NiSi2 [Fm-3m] by SevenNet-0 (machine-learned potential) -> atomic volume 13 Å³/atom; vs experiment: volume = 13.17 Å³/atom (diffraction)
In4P2AsBi [P1] by PBEsol -> atomic volume 29 Å³/atom
dibismuth tritelluride (Bi2Te3) [R-3m] by PET-MAD-S 1.6+D3(BJ) (machine-learned potential) -> atomic volume 35 Å³/atom; vs experiment: volume = 33.95 Å³/atom (diffraction)
Y3Th [Pm-3m] by PBEsol -> atomic volume 31 Å³/atom
CaI2 [P-3m1] by r²SCAN+rVV10 -> atomic volume 40 Å³/atom
InGaSb2 [P3m1] by PET-OMat-S+D3(BJ) (machine-learned potential) -> atomic volume 32 Å³/atom
Ta3B2Al [C2/m] by PET-MAD-S 1.6 (machine-learned potential) -> atomic volume 14 Å³/atom
Si9C [R3m] by PBEsol -> atomic volume 18 Å³/atom
BaSrF4 [R-3m] by PET-MAD-S 1.6 (machine-learned potential) -> atomic volume 18 Å³/atom
hexagonal Pd2Ge by PBE -> atomic volume 15 Å³/atom
Hf3Si3N8 [Imm2] by PET-MAD-S 1.6 (machine-learned potential) -> atomic volume 11 Å³/atom
CoNi2Si6 [Immm] by PBEsol -> atomic volume 13 Å³/atom
NbGeCSi [P3m1] by PET-OMAD-S (machine-learned potential) -> atomic volume 16 Å³/atom
Li3Ga2AlS5O [Cm] by PBEsol -> atomic volume 15 Å³/atom
muriate of potash (KCl) by SevenNet-l3i5 (machine-learned potential) -> atomic volume 33 Å³/atom; vs experiment: volume = 31.08 Å³/atom (298 K, diffraction)
PtOSe [P3m1] by vdW-DF-cx -> atomic volume 15 Å³/atom
In2BrI [Amm2] by rev-vdW-DF2 -> atomic volume 35 Å³/atom
Bi3SbSe3Te3 [Cm] by PBEsol -> atomic volume 30 Å³/atom
BaPtSi3 [I4mm] by MACE-MPA-0 (machine-learned potential) -> atomic volume 20 Å³/atom
Sn2SiGeO8 [Immm] by rVV10 -> atomic volume 11 Å³/atom
Sc2AlInN4 [Cmmm] by SevenNet-l3i5 (machine-learned potential) -> atomic volume 11 Å³/atom
MgGeBr6 [R3] by SevenNet-0+D3(BJ) (machine-learned potential) -> atomic volume 29 Å³/atom
PbSnS2 [C2/m] by PBE -> atomic volume 26 Å³/atom
Si4Ge3C [P-43m] by GFN1-xTB (tight binding) -> atomic volume 19 Å³/atom